{"compound": "pyrargyrite (Ag3S3Sb)", "space_group": "R3c", "system": "at 1.5 GPa", "method": "PET-OMat-S (machine-learned potential)", "average volume per atom [Å³/atom]": 22.2, "experiment": "Ag3S3Sb (R3c) at ambient pressure: volume = 21.94 Å³/atom (diffraction)"}
{"compound": "Ti", "space_group": "I4/mmm", "method": "PET-OMat-S (machine-learned potential)", "average volume per atom [Å³/atom]": 17.2, "experiment": "Ti (P63/mmc): volume = 17.64 Å³/atom (diffraction)"}